Crystal & Symmetry & System & Theory & Calculated E_g [eV] & experiment \\
\hline
PbMg₂Br₆ & Cm & - & HSE06@PBE & 3.4 & - \\
1T-HfSe2 & P-3m1 & sheet, 4 layers & r2SCAN+rVV10 & 0.8 & bulk HfSe2 (P-3m1): band gap = 1.1 eV \\
PbHfS₃(010) surface & Pnma & 5.7-Å-thick slab & HSE06@PBE & 2.7 & - \\
Ga₄AlIn₃Sb₈ & R3m & - & HSE06 hybrid DFT & 0.6 & - \\
TiO2-II & Pbcn & - & SCAN & 3.0 & TiO2 (Pbcn): band gap = 3.18 eV (powder, nanostructure, valence-loss EELS and UV-VIS diffuse reflectance) \\
In₂SeS & P4/mmm & - & DFT-LDA & 0.0 & - \\
LaLuO₃(112̄0) surface & P3m1 & 5.6-Å-thick slab & HSE06 hybrid DFT & 3.5 & bulk LaLuO3 (perovskite, Pnma): optical gap = 5.6 eV \\
AgTiGe & - & (10-10) film, about 12 Å thick (on the ordered crystal's own axes), with Pd for the outermost Ag & GGA-PBE & 0.0 & - \\
InScSe₃(112̄0) surface & P6₃/mmc & 8.6-Å-thick slab & GGA-PBEsol & 1.1 & - \\
δ′-Ti₂N(100) surface & - & 8.2-Å-thick slab & r2SCAN meta-GGA & 0.0 & - \\
PbCdHgZn₃Se₆ & Cm & - & GGA-PBE & 1.0 & - \\
Ge₂BiSb₃Te₈ & Pm & - & SCAN & 0.0 & - \\
Fe2CoNi & P4/mmm & (110) surface, 4.0 Å film & DFT-LDA & 0.0 & - \\
galena (PbS) & Fm-3m & - & GGA-PBE & 0.3 & band gap = 0.4 eV (298 K) \\
In2TeSe & - & sheet & GGA-PBEsol & 1.5 & - \\
AuBeSb & P6₃mc & - & GGA-PBE & 0.0 & - \\
Sn₂Pb₆Se₅TeS₂ & Pm & - & HSE06 hybrid DFT & 0.4 & - \\
Hg₄TiGeSe₈ & C2 & - & mBJ & 1.3 & - \\
monoclinic ZrO₂(010) surface & - & 7.9-Å-thick slab & HSE06@PBE & 3.6 & bulk ZrO2 (P21/c): band gap = 5.5 eV \\
GeC₃Si₁₂ & R3 & - & GFN1-xTB (tight binding) & 0.0 & - \\
cadmoselite (CdSe) & - & (112̄0) surface plane, 6.4-Å-thick slab & revTPSS & 2.0 & bulk CdSe (P63mc): band gap = 1.74 eV (300 K) \\
SnSi3 & P3m1 & (11-20) surface, 8.1 Å film, hydrogen-capped & HSE03 & 2.0 & - \\
PdNi5 & - & (100) film, about 8 Å thick ({110} on the underlying cubic axes), with Co for the outermost Ni & GGA-PBE & 0.0 & - \\
scheelite-type ZrGeO₄ & - & - & HSE06@PBE & 5.9 & - \\
monoclinic Ag₂Te(001) surface & - & 15.2-Å-thick slab & PBE+D4 & 0.0 & bulk Ag2Te (P21/c): band gap = 0.06 eV \\
In₂Al₃P₄As(100) surface & Imm2 & 8.0-Å-thick slab & HSE06@PBE & 2.1 & - \\
HfTe₂ & P3̄m1 & free-standing 2D crystal, 3-layer slab & GGA-PBEsol & 0.0 & - \\
BeZn₂S₂Se(010) surface & Imm2 & 16.7-Å-thick slab & PBE0@PBE & 4.4 & - \\
rhombohedral BaTiO₃ & - & - & PBEsol0 & 4.7 & BaTiO3 (P4mm): band gap = 3.1 eV (undoped, approximate) \\
Co₂Ag₂Al₃(010) surface & Cm & 7.1-Å-thick slab & PW91 & 0.0 & - \\
NiZn & - & (110)-oriented film, t ≈ 8 Å, outermost Zn atoms replaced with Hg & GGA-PBE & 0.0 & - \\
RuNiAl₂(110) surface & P4/mmm & 8.4-Å-thick slab & GGA-PBE & 0.0 & - \\